vacancy-ordered double perovskite Cs2TeI6 | PBE | unit-cell edge length a: 12.084 angstrom; vs measured: a = 11.7 Å (K2PtCl6 type, X-ray powder diffraction)
O'3-NaNiO2 (C2/m) | revPBE+D3 | unit-cell edge length a: 5.383 angstrom | b: 2.842 angstrom | lattice constant c: 5.538 angstrom | unit-cell angle β: 110.83 °; vs measured: a = 5.321, b = 2.844, c = 5.582 Å (powder diffraction, on the paper's own axes)
Sn2P2S6 (Pc, No. 7) | BEEF-vdW | unit-cell edge length a: 6.715 angstrom | b: 7.748 angstrom | lattice constant c: 12.015 angstrom | unit-cell angle β: 123.80 °; vs measured: a = 9.378, b = 7.488, c = 6.513 Å (ferroelectric monoclinic Pn, Pn setting, x-ray diffraction, on the paper's own axes)
Ni2ZrSn (Fm-3m, No. 225) | BEEF-vdW | unit-cell edge length a: 6.338 angstrom; vs measured: a = 6.27 Å (MnCu2Al type (Heusler), X-ray powder diffraction)
D024 ZrPd3 | revPBE | unit-cell edge length a: 5.716 angstrom | lattice constant c: 9.396 angstrom; vs measured: a = 5.612, c = 9.235 Å
hexagonal VSi2 | HSE06 | unit-cell edge length a: 4.515 angstrom | lattice constant c: 6.317 angstrom; vs measured: a = 4.56, c = 6.36 Å (C40)
SbO2 (Pna21) | BLYP | unit-cell edge length a: 5.666 angstrom | b: 4.979 angstrom | lattice constant c: 12.122 angstrom; vs measured: a = 5.436, b = 4.81, c = 11.76 Å (diffraction, on the paper's own axes)
chalcopyrite AgInSe2 | AM05 | unit-cell edge length a: 6.085 angstrom | lattice constant c: 11.920 angstrom; vs measured: a = 6.102, c = 11.69 Å (chalcopyrite, 298 K)
hexagonal InGaO3 (P6_3/mmc, No. 194) | r2SCANh | unit-cell edge length a: 3.310 angstrom | lattice constant c: 12.007 angstrom; vs measured: a = 3.31, c = 12.039 Å (diffraction)
layered perovskite Sr2Nb2O7 (Cmc2_1, No. 36) | BLYP | unit-cell edge length a: 3.995 angstrom | b: 27.647 angstrom | lattice constant c: 5.881 angstrom; vs measured: a = 3.933, b = 26.726, c = 5.683 Å (diffraction, on the paper's own axes)
Os (P63/mmc) | PBE0 | unit-cell edge length a: 2.727 angstrom | lattice constant c: 4.289 angstrom; vs measured: a = 2.735, c = 4.319 Å (hcp, 298 K)
Rh2TiSn (I4/mmm, No. 139) | AM05 | unit-cell edge length a: 4.081 angstrom | lattice constant c: 7.300 angstrom
Bi12GeO20 (I23, No. 197) | SCAN | unit-cell edge length a: 10.158 angstrom; vs measured: a = 10.146 Å (diffraction)
BiPS4 (Ibca, No. 73) | r²SCAN | unit-cell edge length a: 11.213 angstrom | b: 10.667 angstrom | lattice constant c: 19.831 angstrom; vs measured: a = 10.601, b = 11.112, c = 19.661 Å (diffraction, on the paper's own axes)
NaBaP3O9 (P2_12_12_1, No. 19) | vdW-DF3-opt2 | unit-cell edge length a: 5.734 angstrom | b: 11.060 angstrom | lattice constant c: 12.283 angstrom; vs measured: a = 5.785, b = 11.055, c = 12.278 Å (diffraction, on the paper's own axes)
cyanospinel K2Cd(CN)4 | LDA | unit-cell edge length a: 12.465 angstrom; vs measured: a = 12.87 Å (H1_1 (spinel type), diffraction)
Tl6SeI4 (P4/mnc, No. 128) | OFR2 | unit-cell edge length a: 9.110 angstrom | lattice constant c: 9.667 angstrom; vs measured: a = 9.18, c = 9.68 Å
post-perovskite CaIrO3 | LAK | unit-cell edge length a: 3.199 angstrom | b: 9.937 angstrom | lattice constant c: 7.312 angstrom; vs measured: a = 3.147, b = 9.869, c = 7.302 Å (298 K, diffraction, on the paper's own axes)
MoPt (Pmma, No. 51) | OFR2 | unit-cell edge length a: 4.460 angstrom | b: 2.723 angstrom | lattice constant c: 4.925 angstrom; vs measured: a = 4.475, b = 2.729, c = 4.914 Å (on the paper's own axes)
Ba2V4Te3O18 (C2/c) | vdW-DF-cx | unit-cell edge length a: 19.846 angstrom | b: 5.535 angstrom | lattice constant c: 14.716 angstrom | unit-cell angle β: 98.86 °
WB4 (P6_3/mmc, No. 194) | vdW-DF2 | unit-cell edge length a: 2.998 angstrom | lattice constant c: 11.082 angstrom
InTe-II | PBE | unit-cell edge length a: 6.289 angstrom; vs measured: a = 6.154 Å
SrBi2Nb2O9 (Cmc21) | LAK | unit-cell edge length a: 25.197 angstrom | b: 5.637 angstrom | lattice constant c: 5.694 angstrom; vs measured: a = 25, b = 5.506, c = 5.506 Å (diffraction, on the paper's own axes)
B2 YRh (Pm-3m, No. 221) | vdW-DF2 | unit-cell edge length a: 3.513 angstrom; vs measured: a = 3.41 Å (CsCl type, 298 K)
Pb4(BO3)2(SO4) (P2_1/c, No. 14) | LDA | unit-cell edge length a: 6.801 angstrom | b: 15.701 angstrom | lattice constant c: 9.398 angstrom | unit-cell angle β: 109.84 °
Hg3AsS4Cl (P6_3mc, No. 186) | optB88-vdW | unit-cell edge length a: 7.585 angstrom | lattice constant c: 9.014 angstrom; vs measured: a = 7.45, c = 9.022 Å (single crystal, 293 K, single-crystal X-ray diffraction)
DyAs (Fm-3m, No. 225) | rev-vdW-DF2 | unit-cell edge length a: 5.775 angstrom; vs measured: a = 5.79 Å (NaCl type, 298 K)
A-type Ce2O3 | optB88-vdW | unit-cell edge length a: 3.842 angstrom | lattice constant c: 6.027 angstrom; vs measured: a = 3.892, c = 6.059 Å (trigonal A-type sesquioxide, 300 K, neutron powder diffraction)
KSb (P21/c) | BEEF-vdW | unit-cell edge length a: 7.366 angstrom | b: 7.123 angstrom | lattice constant c: 13.719 angstrom | unit-cell angle β: 115.25 °; vs measured: a = 7.156, b = 6.917, c = 13.355 Å (diffraction, on the paper's own axes)
Fe3Al2Si4 (Cmcm, No. 63) | LDA | unit-cell edge length a: 3.599 angstrom | b: 12.006 angstrom | lattice constant c: 9.899 angstrom; vs measured: a = 3.669, b = 12.385, c = 10.147 Å (293 K, diffraction, on the paper's own axes)
marshite (CuI) | vdW-DF3-opt2 | unit-cell edge length a: 6.019 angstrom; vs measured: a = 6.059 Å (marshite)
Ga4SnS7 (Pc, No. 7) | HSEsol | unit-cell edge length a: 7.236 angstrom | b: 6.354 angstrom | lattice constant c: 12.391 angstrom | unit-cell angle β: 106.47 °; vs measured: a = 7.269, b = 6.361, c = 12.408 Å (293 K, X-ray diffraction, on the paper's own axes)